DFT results

PET-OMat-S (machine-learned potential) gives V6AgNi (space group Pm-3, cubic) a bulk modulus B_0 of 173 GPa.
DFT-HSE06 predicts that Ba2AuAl2 (space group R-3m) has an elastic stiffness c11 of 64.85 GPa, an elastic stiffness c12 of 26.06 GPa, an elastic stiffness c13 of 3.34 GPa, an elastic stiffness c33 of 29.99 GPa and an elastic stiffness c44 of -5.70 GPa.
DFT-HSE06 gives NiAuBi2 (space group P-3m1, trigonal) an E_f of -0.06 eV per atom.
PET-OMAD-S (machine-learned potential) predicts that Cd5S4Se (space group I-4, tetragonal) has a Voigt–Reuss–Hill shear modulus of 15.61 GPa, a Hill-averaged Young's modulus of 42.99 GPa, an elastic stiffness c11 of 75.31 GPa, an elastic stiffness c12 of 47.23 GPa, an elastic stiffness c13 of 52.71 GPa and an elastic stiffness c33 of 69.83 GPa.
When unstrained Cu2GeSe3 (Cc) is measured, the volume is 21.48 Å³/atom (293 K, diffraction). HSE12s predicts that orthorhombic copper germanium selenide (+1% biaxial strain in the (010) plane) has an atomic volume of 22.2 Å³/atom.
PET-MAD-S 1.6 (machine-learned potential) predicts that Cd2ZnSeTe2 (space group Cm, monoclinic) has an atomic volume of 30.7 Å³/atom.
DFT-HSE06 predicts that HfGeP (space group P4/nmm, tetragonal) has an atomic volume of 17.4 Å³/atom.
r2SCAN+rVV10 gives WMo2STe2Se3 (space group Cm, monoclinic) a direction-averaged hole mass m_h (harmonic mean) of 1.043 m₀, a maximum zone-centre phonon frequency ω_max of the modelled cell of 385.1 cm^-1 and a ΔE_mix vs. Cm WMo2SSe5 and Cm WMo2STe5 of 2.831 meV per atom.
DFT-r2SCAN gives BaPtSb2 (space group P2/m) an electrical resistivity at 300 K of 32.7 micro-ohm cm.
DFT-r2SCAN gives LiLuS2 (space group R-3m, rhombohedral) a calculated minimum direct band gap of 3.567 eV.
MS1 gives NaLi2Se2S7 (space group Imm2) a N(E) within ~0.4 eV of E_F of 0.184 states/eV per atom.
HSE12 gives MgZrIrCo (space group F-43m, cubic) (+3% biaxial strain in the (110) plane, other dimensions held) a calculated energy band gap of 0.00 eV.
DFT-PBEsol predicts that Ba2LuPO6 (space group Fm-3m, cubic) (+0.8% biaxial strain in the (001) plane) has a low-frequency dielectric constant of 21.9.
DFT-PBEsol predicts that gadolinium vanadate (space group P4/nbm, tetragonal) (-3% uniaxial strain along [110], other dimensions held) has a lowest zone-centre optic mode frequency (negative when imaginary) of 105.8 cm^-1.
HISS gives Sc2SnP (space group Cmcm, orthorhombic) a N(E) within ~0.2 eV of E_F of 0.266 states/eV per atom.
DFT-r2SCAN gives TlSnBr3 (space group R3c, rhombohedral) (remark: doubtful: it relaxed to a cell whose proportions differ from the given one's by over 8%) a calculated energy band gap of 2.82 eV.